DFT results

| Formula | Symmetry | Functional | Remark | Result | measured |
|---|---|---|---|---|---|
| ditantalum hydride | C2/m | PBE | - | theoretical density 15.61 g cm⁻³; average nearest-neighbor distance ⟨d_NN⟩ 1.932 angstrom; length of lattice vector a 4.866 angstrom; b 3.259 angstrom; lattice constant c 4.903 angstrom; cell angle beta (conventional cell) 96.77 degrees | - |
| body-centered cubic molybdenum | - | LDA | - | theoretical density 10.52 g cm⁻³; average nearest-neighbor distance ⟨d_NN⟩ 2.699 angstrom; length of lattice vector a 3.117 angstrom; mean Mo-site bond distance (CN = 8) 2.699 angstrom | density 10.2 g/cm³ (bcc, 298 K), a = 3.146 Å (X-ray powder camera) |
| N6Nb5Zr | C2/m | PBE | - | theoretical density 8.028 g cm⁻³; average nearest-neighbor distance ⟨d_NN⟩ 2.185 angstrom; length of lattice vector a 5.516 angstrom; b 9.315 angstrom; lattice constant c 5.426 angstrom; cell angle beta (conventional cell) 108.3 degrees | - |
| In3Na5O4 | I4/mmm | PBE | - | theoretical density 4.090 g cm⁻³; average nearest-neighbor distance ⟨d_NN⟩ 2.292 angstrom; length of lattice vector a 6.875 angstrom; lattice constant c 8.992 angstrom; mean Na-site bond distance (CN = 2) 2.414 angstrom | - |
| F6InSc | P-3m1 | PBE | - | theoretical density 4.395 g cm⁻³; average nearest-neighbor distance ⟨d_NN⟩ 2.146 angstrom; length of lattice vector a 3.802 angstrom; lattice constant c 8.264 angstrom; mean In-site bond distance (CN = 8) 2.219 angstrom | - |
| ReS8Ti3 | P-6m2 | PBE+D3(BJ) | - | theoretical density 4.526 g cm⁻³; average nearest-neighbor distance ⟨d_NN⟩ 2.413 angstrom; length of lattice vector a 3.277 angstrom; lattice constant c 23.14 angstrom; mean Ti-site bond distance (CN = 6) 2.420 angstrom | - |
| CoErH6V2 | Amm2 | LDA | not the ground state | theoretical density 7.497 g cm⁻³; average nearest-neighbor distance ⟨d_NN⟩ 1.702 angstrom; length of lattice vector a 4.435 angstrom; b 3.270 angstrom; lattice constant c 10.21 angstrom; mean Er-site bond distance (CN = 7) 2.135 angstrom | - |
| BaTe3Zr | P6_3/mmc | PBE | - | theoretical density 5.820 g cm⁻³; average nearest-neighbor distance ⟨d_NN⟩ 3.102 angstrom; length of lattice vector a 7.791 angstrom; lattice constant c 6.637 angstrom; mean Te-site bond distance (CN = 2) 2.904 angstrom | - |